DFT results

compound & symmetry & case & theory & remark & cell volume per atom [A^3/atom] & observed \\
\hline
CsGaS2-mC16 & - & - & PBE+D4 & - & 31.4 & volume 30.83 Å³/atom (diffraction) \\
graphite (C) & P6_3/mmc & - & optB88-vdW & - & 8.7 & volume 8.82 Å³/atom (diffraction) \\
orthorhombic Al4P2AsN & Pmm2 & at a pressure of 1.5 GPa & PBE & - & 18.0 & - \\
Zr2InC MAX phase & P6_3/mmc & (0001) in-plane biaxial strain of +1% & LDA & - & 17.6 & - \\
zincblende MgTe & - & - & PBE+D3 & - & 33.9 & MgTe (P63mc): volume 32.42 Å³/atom (diffraction) \\
orthorhombic Cd3SeTe2 & C222 & (100) in-plane biaxial strain of -1.5% & bond-order (force field) & doubtful: it relaxed to a cell whose proportions differ from the given one's by over 8% & 27.9 & - \\
monoclinic Zn2Sn2P3As & C2 & (010) in-plane biaxial strain of +1% & PBEsol & - & 23.1 & - \\
rhombohedral AgZn & R-3m & - & PBE+D3(BJ) & - & 15.5 & AgZn (Pm-3m): volume 15.72 Å³/atom (diffraction) \\
tetragonal NaLaTi2O6 & P4/mmm & (110) in-plane biaxial strain of -1% & r²SCAN & - & 11.6 & - \\
ZrTiN2 & P3m1 & - & MACE-MPA-0 (machine-learned potential) & - & 10.9 & - \\
tetragonal CaSrSn2O6 & I-42m & - & PBE & - & 13.3 & - \\
monoclinic Ga5N2P2As & Cm & - & PBE & - & 17.2 & - \\
AlIn3Sb2P2 & Cmm2 & at 3 GPa & LDA & - & 26.6 & - \\
hexagonal ZrReS4 & P-6m2 & - & PBE+D3(BJ) & - & 19.3 & - \\
alpha-NaAlO2 & - & - & PET-OMat-S (machine-learned potential) & - & 9.8 & - \\
monoclinic Ga2AlInSe6 & Cm & - & SevenNet-l3i5 (machine-learned potential) & - & 26.7 & - \\
Au2CuIn3 & P-3m1 & - & PBE & - & 21.8 & - \\
cubic K4SnS4 & P-43m & - & PBE & - & 31.9 & - \\
hexagonal antiperovskite NaBa3N & - & (10-10) in-plane biaxial strain of -1% & PBEsol & - & 41.0 & - \\
α-Mg3Bi2 & P-3m1 & - & PET-OMAD-S (machine-learned potential) & - & 27.6 & - \\
SnSi4Ge5 & I-4 & - & GFN1-xTB (tight binding) & - & 23.8 & - \\
Ge2C & Imma & - & PBEsol & - & 15.0 & - \\
α-ZrSi & Pnma & - & RPBE & - & 18.0 & volume 17.41 Å³/atom (diffraction) \\
NiAuSn8 & C222 & -1.5% uniaxial strain along [010] & PBEsol & - & 23.3 & - \\
Ba2SbNbTe6 & P-3m1 & at 2 GPa & PET-OMAD-S+D3(BJ) (machine-learned potential) & - & 29.9 & - \\
Mn2AlB2 MAB phase & - & uniaxial [100] strain of -0.8% & PBE & - & 9.0 & unstrained Mn2AlB2 (Cmmm): volume 9.35 Å³/atom (diffraction) \\
monoclinic GaAlN2O8 & C2 & (001) in-plane biaxial strain of +0.8% & PBE & - & 11.2 & - \\
tetragonal Pt2NCl & P4_2 & (001) in-plane biaxial strain of +0.5% & PBE & - & 21.1 & - \\
tetragonal Sr2TiTaO6 & P4/mmm & uniaxial [100] strain of +1.5% & WC & - & 12.6 & - \\
monoclinic AgCoP2O7 & P2_1 & - & PBE+U & - & 13.2 & - \\
CsCl-type HgMn & Pm-3m & uniaxial [001] strain of -1% & PBEsol & - & 16.9 & unstrained HgMn (Pm-3m): volume 18.38 Å³/atom (diffraction) \\
Pt & - & - & PET-MAD-S 1.6 (machine-learned potential) & - & 15.4 & volume 15.09 Å³/atom (diffraction) \\